First-principles data

formula  space group  system  theory  result  experiment
ordered In0.5Ga0.5As  Cm, monoclinic  under biaxial strain of -2% in the (001) plane  PBEsol  unit cell dimension a 17.70 angstrom; cell parameter along the b axis 4.069 angstrom; c-axis lattice parameter 8.441 angstrom; ρ_calc 5.626 g/cm^3; mean nearest-neighbor separation 2.477 angstrom; smallest first-neighbour distance of indium 2.572 angstrom  -
ordered Ta0.5Nb0.5Mo  P2/m, monoclinic  ε_[100] = +2.4%, uniaxial  PBEsol  unit cell dimension a 2.869 angstrom; cell parameter along the b axis 4.423 angstrom; c-axis lattice parameter 5.258 angstrom; ρ_calc 11.77 g/cm^3; mean nearest-neighbor separation 2.730 angstrom; smallest first-neighbour distance of tantalum 2.734 angstrom  -
Sb4Al2P3As3  P3m1, trigonal  pressure: 2 GPa  PBE+D3(BJ)  unit cell dimension a 3.814 angstrom; c-axis lattice parameter 24.46 angstrom; ρ_calc 4.626 g/cm^3; mean nearest-neighbor separation 2.514 angstrom; smallest first-neighbour distance of antimony 2.604 angstrom; maximum first-shell bond length around antimony 2.687 angstrom  -
Sc3Mn3Ge2Si  P-62m, hexagonal  -  PBE  unit cell dimension a 6.604 angstrom; c-axis lattice parameter 3.840 angstrom  -
TaTiS2Se2  C2/m, monoclinic  under biaxial strain of +0.75% in the (100) plane  PBE+D3(BJ)  unit cell dimension a 13.10 angstrom; cell parameter along the b axis 3.425 angstrom; c-axis lattice parameter 5.940 angstrom; ρ_calc 6.266 g/cm^3; mean nearest-neighbor separation 2.482 angstrom; smallest first-neighbour distance of tantalum 2.467 angstrom  -
Hf3Co2Cu2Sn4  C2/m, monoclinic  -  PBE  unit cell dimension a 15.22 angstrom; cell parameter along the b axis 4.180 angstrom; c-axis lattice parameter 6.730 angstrom; conventional-cell β 110.3 °  -
Ru4GeSi  P-6m2  -  PBE  unit cell dimension a 4.253 angstrom; c-axis lattice parameter 5.301 angstrom; ρ_calc 10.10 g/cm^3; mean nearest-neighbor separation 2.507 angstrom  -
Ga2AlAs3  Imm2, orthorhombic  ε_[010] = -0.8%, uniaxial  PBE  unit cell dimension a 4.067 angstrom; cell parameter along the b axis 12.09 angstrom; c-axis lattice parameter 5.756 angstrom; ρ_calc 4.592 g/cm^3; mean nearest-neighbor separation 2.478 angstrom; smallest first-neighbour distance of gallium 2.481 angstrom  -
Y3Mn8B6  Fmmm, orthorhombic  -  PBE  unit cell dimension a 5.144 angstrom; cell parameter along the b axis 9.311 angstrom; c-axis lattice parameter 17.18 angstrom  -
GaVS4  Cmmm, orthorhombic  pressure: 7.5 GPa  PBEsol  unit cell dimension a 7.721 angstrom; cell parameter along the b axis 7.990 angstrom; c-axis lattice parameter 3.343 angstrom; ρ_calc 4.008 g/cm^3; mean nearest-neighbor separation 2.280 angstrom; maximum first-shell bond length around gallium 2.433 angstrom  -
HfTiSe4  Cmmm  -  PBEsol  unit cell dimension a 8.802 angstrom; cell parameter along the b axis 8.891 angstrom; c-axis lattice parameter 3.620 angstrom; ρ_calc 6.357 g/cm^3; mean nearest-neighbor separation 2.538 angstrom  -
TiCr3Al2C2  P3m1, trigonal  ε_[11-20] = -1.2%, uniaxial  PBEsol  unit cell dimension a 2.860 angstrom; c-axis lattice parameter 12.86 angstrom; ρ_calc 5.171 g/cm^3; mean nearest-neighbor separation 2.129 angstrom; smallest first-neighbour distance of aluminum 2.632 angstrom; maximum first-shell bond length around aluminum 2.860 angstrom  -
Re  P63/mmc  +2% uniaxial strain along [0001]  PBE  unit cell dimension a 2.762 angstrom; c-axis lattice parameter 9.131 angstrom; ρ_calc 20.50 g/cm^3; mean nearest-neighbor separation 2.762 angstrom; smallest first-neighbour distance of rhenium 2.762 angstrom; maximum first-shell bond length around rhenium 2.785 angstrom  unstrained Re (hcp, P63/mmc): density 21 g/cm³ (293 K)
CdMg2ZnO4  Amm2, orthorhombic  under biaxial strain of -2.4% in the (001) plane  PBEsol  unit cell dimension a 3.251 angstrom; cell parameter along the b axis 7.698 angstrom; c-axis lattice parameter 8.406 angstrom; ρ_calc 4.585 g/cm^3; mean nearest-neighbor separation 1.969 angstrom; smallest first-neighbour distance of zinc 1.984 angstrom  -
ferroelectric lithium metatantalate  R3c, rhombohedral  under biaxial strain of -1.2% in the (0001) plane  PBEsol  unit cell dimension a 5.078 angstrom; c-axis lattice parameter 13.88 angstrom; ρ_calc 7.585 g/cm^3; mean nearest-neighbor separation 1.930 angstrom; smallest first-neighbour distance of lithium 2.006 angstrom; maximum first-shell bond length around lithium 2.258 angstrom  unstrained LiTaO3 (R3c): a = 5.153, c = 13.781 Å (diffraction); unstrained LiTaO3 (trigonal (3m), R3c): density 7.46 g/cm³ (single crystal)
NbVN2  Pmm2, orthorhombic  -  PBEsol  unit cell dimension a 2.750 angstrom; cell parameter along the b axis 2.838 angstrom; c-axis lattice parameter 4.893 angstrom; ρ_calc 7.472 g/cm^3; mean nearest-neighbor separation 2.114 angstrom  -